Computed values

According to SevenNet-0 (machine-learned potential), TiZrCN (space group P4/mmm, tetragonal) has an average volume per atom of 11.5 Å3/atom.

At the vdW-DF-cx level, ordered NbBr1.5Cl2.5 (space group P1, triclinic) (remark: doubtful) shows a hole effective mass (harmonic mean over directions) of 6.121 m_e.

According to GGA-PBEsol, TaNO (space group C2/m, monoclinic) has a formation enthalpy of -2.00 eV/atom.

According to GGA-PBE, I substituting for Te (3-fold site) in Ni5Te8 (space group P-3m1) (6.25% I) has a unit-cell parameter a of 7.852 Å, a cell length c of 5.403 Å, an average distance from the dopant site to its 3 nearest neighbors of 2.713 Å and a volumetric strain based on volume per atom of 1.319 %.

According to GGA-PBE, YPtSb (110) (space group F-43m, cubic) (6.9 Å thick film) (remark: doubtful) has a workfunction of 3.69 eV.

At the r²SCAN level, the (001) surface of Ta3Ge5Si (space group C2) (13.4 Å film) shows a density of states N(E) averaged over approximately EF ± 0.2 eV of 0.605 states/eV per atom.

According to PET-OMat-S (machine-learned potential), ordered Hf0.5Zr0.5O2 (100) (space group Pmmn, orthorhombic) (7.1 Å thick film) has a surface energy of 0.94 J m-2.

According to GGA-PBE, a free-standing 2D crystal of Pt3Se2S4 has a valence band maximum below the vacuum level of 6.07 eV.

According to PBE+D3(BJ), a free-standing 2D crystal of β-GaS (4 monolayers) has a calculated band gap Eg of 1.77 eV. Experiment gives GaS (beta-GaS, hexagonal layered, P63/mmc) a band gap of 2.44 eV (few layers, 10.3 nm, spectroscopic imaging ellipsometry).

According to SevenNet-0 (machine-learned potential), NbSb2O7F (space group Cmmm, orthorhombic) has an average volume per atom of 12.6 Å3/atom.

According to GGA-PBE, Ta2O5 (010) (space group Cmmm, orthorhombic) (19.5 Å thick film) has a valence band maximum below the vacuum level of 5.58 eV.

At the MACE-MPA-0 (machine-learned potential) level, WGeSi (space group Cm, monoclinic) shows a formation enthalpy of -0.13 eV/atom.